Compound  Space group  System  measured  Functional  Result
orthorhombic Pb$_{2}$AgBS$_{4}$  Amm2  -  -  r2SCAN+rVV10  density 6.11 g/cm³; energy above competing phases 103 meV/atom; cohesive energy 3.93 eV/atom
monoclinic Co$_{17}$Y$_{2}$C  C2/m  -  -  DFT-r2SCAN  volume 12.2 Å³/atom
orthorhombic bismuth tetroxide  Pna2$_{1}$  -  -  DFT-r2SCAN  energy of formation -1.10 eV/atom
orthorhombic AlCuCs$_{4}$Te$_{4}$  I222  -  -  DFT-r2SCAN  energy of formation -1.03 eV/atom
NiAs-type nickel(II) selenide  -  double counting: following, kelvin: 600  -  PBEsol+DMFT at 600 K  magnetic ions' share of the states at the poorer edge of the gap by DMFT, taken as 0 if there is no gap or a wide band sets it 0.0 %
rhombohedral TlCsF$_{2}$  R$\bar{3}$m  -  -  DFT-HSE06  theoretical band gap 4.81 eV
rhombohedral Au$_{3}$PdSb$_{2}$  R$\bar{3}$m  -  -  DFT-r2SCAN  density 12.01 g/cm³; energy above competing phases 230 meV/atom; cohesive energy 3.19 eV/atom; states at Fermi level 0.38 per eV per atom
tetragonal CuKCl$_{2}$F  I4/mcm  -  -  DFT-r2SCAN  density 3.17 g/cm³; energy above competing phases 21 meV/atom; cohesive energy 3.33 eV/atom
monoclinic ferrous bromide  C2/m  -  FeBr2 (P-3m1): volume = 25.63 Å³/atom (293 K, diffraction)  r2SCAN+U+rVV10  volume 25.5 Å³/atom
ThCo2Zn2  I4/mmm  -  -  DFT-r2SCAN  largest atomic moment 1.37 μB; magnetisation 0.00 T; size of the spin polarisation at Fermi level 0.0 %; lead of parallel spins over the best other order -47 meV per magnetic atom
orthorhombic PtRhCe  Imma  -  -  DFT-r2SCAN  density 12.96 g/cm³; energy above competing phases -14 meV/atom; cohesive energy 5.99 eV/atom; states at Fermi level 1.33 per eV per atom
monoclinic KBiF4  No. 11  -  -  DFT-HSE06  theoretical band gap 6.20 eV
B2 nickel titanium  -  -  formation enthalpy = -15.9 kcal/mol (CsCl type, 298 K)  DFT-r2SCAN  energy of formation -0.33 eV/atom
villiaumite (sodium fluoride)  -  -  -  an optimally tuned hybrid (PBE-based)  theoretical excess of the least direct gap over the band gap, by the optimally tuned hybrid 0.00 eV; tuned share of exact exchange at short range 48.3 %; spread of the Wannier function that it's tuned on 0.59 Å²
hexagonal LiB$_{9}$  P6$_{3}$/mmc  -  -  DFT-PBE  shear modulus 102 GPa; Young's modulus 254 GPa
CH3Br  Cmc21  -  -  r2SCAN+D4  density 2.39 g/cm³; energy above competing phases 47 meV/atom
scheelite-type potassium perrhenate  -  gap: HSE06, wavelength: 589, thickness: 500  -  DFT-r2SCAN  theoretical Kane energy of the transition across the least direct gap 0.00 eV
cubic SnNiMnLi  F$\bar{4}$3m  -  -  DFT-PBE  net moment 1.01 μB/atom
Rb2BiBS4  P21/m  -  -  DFT-r2SCAN  density 3.76 g/cm³; energy above competing phases 28 meV/atom; cohesive energy 3.66 eV/atom
tetragonal copper(II) oxide  I4/mmm  -  CuO (monoclinic tenorite, AF1 collinear AFM phase, C2/c): ordered moment = 0.68 μB (for Cu, neutron diffraction)  DFT-HSE06  largest atomic moment 0.71 μB; magnetisation 0.00 T; lead of parallel spins over the best other order -135 meV per magnetic atom
trigonal cadmium metatantalate  P$\bar{3}$1m  -  -  an optimally tuned hybrid (PBE-based)  tuned share of exact exchange at short range 23.8 %; spread of the Wannier function that it's tuned on 1.09 Å²
rhombohedral BiLaRa$_{2}$O$_{6}$  R$\bar{3}$  -  -  DFT-r2SCAN  energy of formation -2.55 eV/atom
LiBeB  P21/m  -  -  DFT-r2SCAN  density 1.40 g/cm³; energy above competing phases 25 meV/atom; cohesive energy 3.99 eV/atom; states at Fermi level 0.10 per eV per atom
tetragonal AgPN$_{2}$  I$\bar{4}$2d  -  -  r2SCAN+rVV10  shear modulus 88 GPa; Young's modulus 231 GPa
Mg2Cd3S5  I-4m2  -  -  r2SCAN+rVV10  energy of formation -1.13 eV/atom
cubic Sc$_{3}$Ge  Pm$\bar{3}$m  -  -  DFT-PBE  density 4.15 g/cm³; energy above competing phases 160 meV/atom; cohesive energy 4.43 eV/atom; states at Fermi level 1.15 per eV per atom
trigonal CrNaTe$_{2}$  P$\bar{3}$m1  -  -  DFT-r2SCAN  density 5.20 g/cm³; energy above competing phases -48 meV/atom; cohesive energy 3.04 eV/atom
orthorhombic VYO$_{3}$  Pnma  -  volume = 11.14 Å³/atom (diffraction)  r2SCAN+rVV10  volume 11.1 Å³/atom
orthorhombic TiGeTe$_{3}$  Pnma  -  -  r2SCAN+D4  volume 29.6 Å³/atom
rhombohedral Ni$_{3}$V$_{2}$Si  R$\bar{3}$m  -  -  DFT-r2SCAN  bulk modulus 199 GPa
Ni2AlSi  P21  -  -  DFT-r2SCAN  volume 11.5 Å³/atom
cubic AlTlFr$_{2}$F$_{6}$  Fm$\bar{3}$m  -  -  DFT-HSE06  theoretical band gap 6.74 eV